GGA-PBEsol run on MgZnO₂ (space group C2/m) finished: atomic volume = 9.5 Å³/atom
GGA-PBEsol run on Li₂AgPb (space group F4̄3m) finished: atomic volume = 18.3 Å³/atom; vs experimental value: volume 18.61 Å³/atom (diffraction)
MACE-MPA-0+D3(BJ) (machine-learned potential) run on CdCl₂ (space group Ibam) finished: atomic volume = 27.8 Å³/atom; vs experimental value: CdCl2 (R-3m): volume 24.94 Å³/atom (diffraction)
SevenNet-l3i5 (machine-learned potential) run on Pb2SnO4 (space group P42/mbc), at 4 GPa finished: atomic volume = 17.0 Å³/atom
GGA-PBEsol run on L12 AuCu₃ finished: atomic volume = 12.8 Å³/atom; vs experimental value: volume 13.08 Å³/atom (diffraction)
GGA-PBE run on SnZn₄O₅ (space group Imm2) finished: atomic volume = 13.5 Å³/atom
GGA-PBE run on PdB₃P₃ (space group Amm2) finished: atomic volume = 16.4 Å³/atom
GGA-PBE run on ZnGeSi₂N₄ (space group I4̄), pressurized to 1.5 GPa finished: atomic volume = 11.5 Å³/atom
MACE-MPA-0 (machine-learned potential) run on NbNi4 (space group I4/m) finished: atomic volume = 12.2 Å³/atom
revPBE run on InAl2Bi3 (space group P3m1) finished: atomic volume = 36.2 Å³/atom
MACE-MPA-0 (machine-learned potential) run on InGeSbTe₄ (space group I4̄m2), pressurized to 2 GPa finished: atomic volume = 30.0 Å³/atom
GGA-PBEsol run on Ag6InSn (space group P4/mmm), -1% uniaxial strain along [001] finished: atomic volume = 17.9 Å³/atom
GGA-PBEsol run on TiTaWCo₉ (space group P3m1), uniaxial strain ε = -2.4% along [0001] finished: atomic volume = 11.1 Å³/atom
DFT-LDA run on InBPAs (space group P222₁) finished: atomic volume = 18.4 Å³/atom
PET-MAD-S 1.6 (machine-learned potential) run on BaFe₂S₃ (space group Cmcm), uniaxial strain ε = -1.5% along [100] finished: atomic volume = 19.7 Å³/atom; vs experimental value: unstrained BaFe2S3 (Cmcm): volume 21.70 Å³/atom (diffraction)
r²SCAN run on ZrS₂ (space group Fm3̄m) finished: atomic volume = 20.4 Å³/atom
GGA-PBE run on EuRu₂Ge₂ (space group I4/mmm) finished: atomic volume = 18.8 Å³/atom
GGA-PBE run on Ni₂MnIn (space group Pm3̄m) finished: atomic volume = 14.0 Å³/atom; vs experimental value: Ni2MnIn (Fm-3m): volume 13.96 Å³/atom (diffraction)
MACE-MPA-0 (machine-learned potential) run on Ta2O5 (space group Cm) finished: atomic volume = 13.2 Å³/atom; vs experimental value: Ta2O5 (Pmmm): volume 12.73 Å³/atom (diffraction)
PET-MAD-S 1.6 (machine-learned potential) run on HfVRe (space group Imma), uniaxial strain ε = -1% along [100] finished: atomic volume = 16.5 Å³/atom
PET-OMat-S (machine-learned potential) run on AlTaO₄ (space group P4̄m2), pressurized to 4 GPa finished: atomic volume = 9.9 Å³/atom; vs experimental value: AlTaO4 (C2/m) at ambient pressure: volume 11.73 Å³/atom (diffraction)
GGA-PBEsol run on C40 VSi₂ (space group P6₄22) finished: atomic volume = 12.5 Å³/atom; vs experimental value: volume 12.82 Å³/atom (diffraction)
GGA-PBEsol run on TaNbCN (space group Cm), -1.2% uniaxial strain along [010] finished: atomic volume = 10.6 Å³/atom
GGA-PBEsol run on TaSbSe₅ (space group I4mm) finished: atomic volume = 44.6 Å³/atom
SevenNet-0+D3(BJ) (machine-learned potential) run on InCu₇O₄ (space group P2/m), uniaxial strain ε = -3% along [001] (remark: doubtful: it relaxed to a cell whose proportions differ from the given one's by over 8%) finished: atomic volume = 13.1 Å³/atom
DFT-LDA run on Hf2WTaO8 (space group Cmmm) finished: atomic volume = 11.7 Å³/atom
vdW-DF-C09 run on SnSeTe (space group P63mc), at 0.5 GPa finished: atomic volume = 28.0 Å³/atom
PBE+D3(BJ) run on MgZnCl₄ (space group C2/m), +0.8% (100) biaxial strain finished: atomic volume = 22.0 Å³/atom
GGA-PBEsol run on CdSrNF (space group R3m) finished: atomic volume = 17.4 Å³/atom
GGA-PBE run on GaAlP₂ (space group P3m1) finished: atomic volume = 20.9 Å³/atom
PET-MAD-S 1.6 (machine-learned potential) run on In₂AlBN₄ (space group Cm) finished: atomic volume = 11.5 Å³/atom
GFN1-xTB (tight binding) run on Mo₃WS₅Se₃ (space group P3m1), -0.8% (0001) biaxial strain (remark: doubtful: it relaxed to a cell whose proportions differ from the given one's by over 8%) finished: atomic volume = 17.9 Å³/atom